First-principles data

WCSi [I4mm]
functional: MACE-MPA-0 (machine-learned potential)
E_form: 0.37 eV/atom

CoCuAl3 [P3m1]
functional: DFT (r2SCAN)
average volume per atom: 13.9 Å3/atom

Ca3GeAs [Pm-3m]
functional: PET-OMat-S (machine-learned potential)
bulk elastic modulus: 33 GPa

Hf2TiNbN4 [I-4m2]
functional: DFT-PBEsol
electronic density of states near the Fermi level (within about 0.2 eV): 0.408 states/eV per atom
Voigt–Reuss–Hill shear modulus: 168.4 GPa
E_Hill: 424.4 GPa
c11: 653.4 GPa
c12: 118.0 GPa
c13: 116.3 GPa

lonsdaleite Si
functional: SCC-DFTB (tight binding)
average volume per atom: 20.4 Å3/atom
experiment: Si (Fd-3m): volume = 20.02 Å³/atom (300 K, diffraction)

soda niter (NaNO3), at p = 5 GPa
functional: HSE06@PBE
theoretical band-gap energy: 5.31 eV

wurtzite HgTe [P63mc]
functional: DFT-PBEsol
average volume per atom: 34.6 Å3/atom
experiment: HgTe (F-43m): volume = 34.01 Å³/atom (diffraction)

BaMg2Sb2 [P-3m1], at p = 4.5 GPa
functional: DFT-PBEsol
theoretical smallest valence-to-conduction band gap at the same k-point: 1.462 eV

rock-salt HfC [Fm-3m]
functional: SCAN
E_form: -1.09 eV/atom
experiment: formation enthalpy = -230.1 kJ/mol (298 K)

SrZn2N2 [P-3m1]
functional: HSE06@PBE
theoretical band-gap energy: 1.78 eV
experiment: band gap = 1.6 eV (powder)

gamma-CuBr
functional: SevenNet-0 (machine-learned potential)
average volume per atom: 23.1 Å3/atom
experiment: volume = 23.09 Å³/atom (diffraction)

ZrAg2Cd [Fm-3m]
functional: DFT-PBEsol
c44: 74.71 GPa
Poisson's ratio from the Hill-averaged bulk and shear moduli: 0.360

hexagonal close-packed Re
functional: PET-OMAD-S (machine-learned potential)
c44: 132.5 GPa
Poisson's ratio from the Hill-averaged bulk and shear moduli: 0.325
longitudinal acoustic velocity (polycrystalline average): 4.881 km s⁻¹
polycrystalline shear wave velocity: 2.485 km s⁻¹
Debye temperature derived from elastic moduli: 339.5 K
experiment: C44 = 168.5 GPa (hcp, single crystal, lowest temperature with data), Poisson's ratio = 0.286 (hcp (A3)), longitudinal speed of sound = 5.3 km/s, transverse speed of sound = 2.89 km/s (polycrystal), Debye temperature = 415 K (hcp)

ScB3N4 [P-43m]
functional: PET-OMAD-S (machine-learned potential)
average volume per atom: 7.7 Å3/atom

ordered Rb0.75K0.25F [Pm-3m]
functional: PET-OMAD-S (machine-learned potential)
Voigt–Reuss–Hill shear modulus: 15.06 GPa
E_Hill: 38.68 GPa
maximum zone-centre phonon frequency ω_max of the modelled cell: 191.0 1/cm
mixing enthalpy with respect to Fm-3m KF and Fm-3m RbF: 8.681 meV per atom
Poisson's ratio from the Hill-averaged bulk and shear moduli: 0.284
longitudinal acoustic velocity (polycrystalline average): 3.722 km s⁻¹

TaAlN2 [P3m1]
functional: MACE-MPA-0 (machine-learned potential)
c44: 62.84 GPa
Poisson's ratio from the Hill-averaged bulk and shear moduli: 0.359
longitudinal acoustic velocity (polycrystalline average): 6.197 km s⁻¹
polycrystalline shear wave velocity: 2.904 km s⁻¹
Debye temperature derived from elastic moduli: 427.4 K

SnZnSe2 [P-4m2]
functional: PET-MAD-S 1.6 (machine-learned potential)
remark: without LO-TO splitting
highest Γ-point phonon frequency: 175 1/cm

D022 NbPd3, [001], [110] shear strain component = +3.6%
functional: DFT (r2SCAN)
electronic density of states near the Fermi level (within about 0.2 eV): 0.450 states/eV per atom
Fermi-surface average of v_F: 4.764 10⁵ m/s
elastic strain energy: 6.981 meV per atom
shear stress: 4.072 GPa

cubic GaN
functional: LAK
theoretical smallest valence-to-conduction band gap at the same k-point: 2.327 eV
experiment: band gap = 3.3 eV (cubic)

fluorite-type LaH2 [Fm-3m], (001) biaxial strain, ε = -1%
functional: DFT-PBEsol
min. optical phonon freq. at Γ (imag. as negative): 846.9 1/cm
phonon-limited basal-plane resistivity at 300 K: 15.70 uOhm cm
phonon-limited resistivity along the c axis at 300 K: 16.86 uOhm cm
electron-phonon mass enhancement parameter λ: 0.197
electron mean free path at 300 K: 10.59 nm
experiment: unstrained LaH2 (Fm-3m): resistivity = 30 μΩ cm (295 K)

alpha-Zr, at p = 6 GPa
functional: EAM (force field)
average volume per atom: 22.2 Å3/atom
experiment: Zr (P63/mmc) at ambient pressure: volume = 23.28 Å³/atom (diffraction)

Ni3Sn2Te2 [R-3m]
functional: PET-MAD-S 1.6 (machine-learned potential)
remark: without LO-TO splitting
highest Γ-point phonon frequency: 281 1/cm

gray tin (Sn), (001) biaxial strain, ε = -3%
functional: DFT-PBEsol
bulk elastic modulus: 49 GPa
experiment: unstrained Sn (diamond cubic (alpha), Fd-3m): bulk modulus = 43 GPa

B1 BaS, (111) biaxial strain, ε = -1.5%
functional: DFT-PBEsol
effective mass of electrons: 0.42 m0